First-principles data

the magnesium zinc oxide MgZn$_{2}$O$_{3}$ [P6$_{3}$mc] (+1% biaxial strain parallel to (10$\bar{1}$0)) was studied in CHGNet 0.3.0 (machine-learned potential), where its atomic volume equals 12.5 Å^3/atom. Within PBE, Pb2LaNbO6 [Pmm2] (-2% uniaxial strain along [001]) is found to have a CBM effective mass of 0.41 mₑ. Within LDA, a two-dimensional structure of ReSSe (in the WSSe lattice) is found to have a density of states at the Fermi level of 1.188 states/eV per atom. Zn2InAl3O8 [R-3m] (+3.6% shear strain between [1-100] and [0001]) was studied in PBE+D3(BJ), where its CBM effective mass equals 0.30 mₑ. InGa$_{3}$N$_{3}$As [Amm2] was studied in r2SCAN, where its atomic volume equals 14.9 Å^3/atom. the chromium titanium nitride CrTiN$_{2}$ [P6$_{3}$/mmc] was studied in PBEsol, where its atomic volume equals 8.9 Å^3/atom. In experiments on ZnSe (P63mc), the band gap is 2.8 eV (wurtzite, 300 K, direct). Within HSE06@PBE, wurtzite ZnSe [P63mc] is found to have a theoretical E$_{g}$ of 2.40 eV. Within r2SCAN, the sodium silver chloride NaAgCl$_{2}$ [P3m1] is found to have an atomic volume of 21.6 Å^3/atom. the strontium gold silicide SrAuSi$_{3}$ [I4mm] was studied in revPBE+D3(BJ), where its atomic volume equals 18.7 Å^3/atom. Within PBE, the niobium titanium silicide NbTiSi$_{2}$ [Cmmm] (remark: doubtful) is found to have a N(E) within ~0.2 eV of E$_{F}$ of 0.516 states/eV per atom. the indium silver oxide InAgO [P4/mmm] was studied in SevenNet-l3i5 (machine-learned potential), where its atomic volume equals 17.4 Å^3/atom. CdZn5Se3Te3 [P3m1] was studied in PET-OMAD-S+D3(BJ) (machine-learned potential), where its atomic volume equals 25.2 Å^3/atom. Cd2SSe [P3m1] was studied in LDA, where its atomic volume equals 25.4 Å^3/atom. Within MACE-MPA-0 (machine-learned potential), the sodium neodymium zirconium oxide NaNdZr$_{2}$O$_{6}$ [Fm$\bar{3}$m] is found to have a longitudinal sound speed in the polycrystalline material of 7.272 km/s, a shear sound speed (polycrystalline) of 3.921 km/s and a Θ$_{D}$ (elastic) of 536.8 K. Cs2PbCdBr6 [Pmm2] was studied in PBE, where its E$_{f}$ equals -1.59 eV atom⁻¹. A two-dimensional structure of SnGe$_{3}$Se$_{4}$ (under an in-plane biaxial strain of -0.8%) was studied in PBE+SOC, where its hole effective mass (harmonic mean over directions) equals 0.181 mₑ. CaFe2As2O8 [P1] was studied in r2SCAN, where its max. atomic spin moment m$_{s}$ equals 3.630 Bohr magnetons. GeSiO$_{4}$ [F$\bar{4}$3m] (in the SnSiO$_{4}$ lattice) was studied in PBEsol, where its CBM effective mass equals 0.35 mₑ. Zn$_{2}$SnGeO$_{6}$ [R3] (+3% biaxial strain parallel to (0001)) was studied in HSE06@PBE, where its theoretical E$_{g}$ equals 2.55 eV. Within PBE+D3(BJ), HfSeS [P-3m1] (-4.5% biaxial strain in the (0001) plane, other dimensions held) is found to have a nearest-neighbor distance averaged over all atoms of 2.567 Å, a smallest first-neighbour distance of sulfur of 2.510 Å and a distance from S to its farthest first-shell neighbor of 2.514 Å. Sn3SSeTe [P3m1] was studied in PBEsol (remark: without LO-TO splitting), where its maximum zone-center phonon frequency (no LO-TO splitting) equals 191 cm^-1. aluminum orthoarsenate [I$\bar{4}$] (in the AlPO$_{4}$ lattice) was studied in MACE-MPA-0 (machine-learned potential), where its C$_{44}$ equals 15.84 GPa, its ν$_{H}$ equals 0.208, its longitudinal sound speed in the polycrystalline material equals 4.075 km/s, its shear sound speed (polycrystalline) equals 2.475 km/s and its Θ$_{D}$ (elastic) equals 320.5 K. the zinc silicide Zn$_{5}$Si [R32] was studied in PBE, where its N(E) within ~0.2 eV of E$_{F}$ equals 0.241 states/eV per atom. When unstrained Sc4Co7Ge6 (U4Re7Si6 type, Im-3m) is measured, a = 7.85 Å. the scandium cobalt germanide Sc$_{4}$Co$_{7}$Ge$_{6}$ [Im$\bar{3}$m] (ε_[111] = +1.6%, uniaxial) was studied in LDA, where its cell length a equals 7.684 Å, its crystallographic density D$_{x}$ equals 7.528 g/cm^3, its nearest-neighbor distance averaged over all atoms equals 2.452 Å, its smallest first-neighbour distance of germanium equals 2.370 Å, its distance from Ge to its farthest first-shell neighbor equals 2.435 Å and its average strain perpendicular to the loading direction equals -0.347 %. LiCaMg2 [P4/mmm] (+2.4% biaxial strain in the (001) plane) was studied in PBEsol (remark: doubtful), where its energy difference ΔE with respect to the unstrained lattice equals 3.951 meV per atom. Within PBE+D3, the Li-Bi compound LiBi [P4/mmm] (remark: doubtful) is found to have a N(E) within ~0.2 eV of E$_{F}$ of 0.323 states/eV per atom. In the lab, Co (Fm-3m) shows a volume of 11.13 Å³/atom (291 K, diffraction). dhcp cobalt metal was studied in PET-OMat-S (machine-learned potential), where its atomic volume equals 10.8 Å^3/atom. Within r2SCAN, the silver cobalt tin oxide Ag$_{2}$CoSnO$_{4}$ [C2/m] (FM spin arrangement) is found to have a net magnetic moment μ of 0.38 Bohr magnetons per atom. the indium aluminum oxide InAlO$_{3}$ [Cm] (-1% biaxial strain parallel to (001)) was studied in LDA, where its theoretical E$_{g}$ equals 2.07 eV. Within PBE+U, MoCrO$_{3}$F$_{2}$ [P2$_{1}$/m] is found to have an atomic volume of 13.9 Å^3/atom. ZrNi3 [Pm-3m] (on the lattice of TiNi3) was studied in PBEsol, where its G$_{Hill}$ equals 115.5 GPa, its VRH Young's modulus equals 307.9 GPa, its C$_{11}$ equals 423.9 GPa, its C$_{12}$ equals 247.8 GPa, its C$_{44}$ equals 138.5 GPa and its max. atomic spin moment m$_{s}$ equals 0.000 Bohr magnetons. the W-Ti compound W$_{3}$Ti [R$\bar{3}$m] was studied in MACE-MPA-0 (machine-learned potential), where its E$_{f}$ equals -0.07 eV atom⁻¹.